Simulation summary

DFT (r2SCAN) gives rhombohedral Ca2PF (R-3m, #166) an average volume per atom of 20.9 Å3/atom. DFT (PBEsol) predicts that tetragonal BaMg4Ge2 (P4_2/mnm, #136) has an average volume per atom of 23.7 Å3/atom. DFT (r2SCAN) predicts that monoclinic Ba2Mg3Si4 (C2/m, #12) has an average volume per atom of 24.9 Å3/atom. hybrid DFT (HSE06) gives monoclinic YCu2Te3 (C2/m, #12) an average volume per atom of 27.6 Å3/atom. DFT (r2SCAN) predicts that rhombohedral KPrO2 (R-3m, #166) has an average volume per atom of 18.2 Å3/atom. Experiment gives it a volume of 17.83 Å³/atom (diffraction). revTPSS predicts that tetragonal LaPd2Ge3 (I4/mmm, #139) has an average volume per atom of 19.3 Å3/atom. r2SCAN+rVV10 gives orthorhombic Ba2ZnS3 (Pnma, #62) an average volume per atom of 26.4 Å3/atom. In the lab, it shows a volume of 26.74 Å³/atom (diffraction). DFT (r2SCAN) gives tetragonal TaPd6In (P4/mmm, #123) an average volume per atom of 15.6 Å3/atom. r2SCAN+U gives hexagonal CsMnF3 (P63/mmc) an average volume per atom of 17.0 Å3/atom. HSEsol predicts that monoclinic K8NaAg7Bi8Cl40 (C2, #5) has an average volume per atom of 31.0 Å3/atom. r2SCAN+rVV10 predicts that orthorhombic RbGd2CuSe4 (Cmcm, #63) has an average volume per atom of 26.5 Å3/atom. Measurements on it find a volume of 26.63 Å³/atom (diffraction). DFT (r2SCAN) gives Fe7Co4Ga (P-1) an average volume per atom of 11.7 Å3/atom.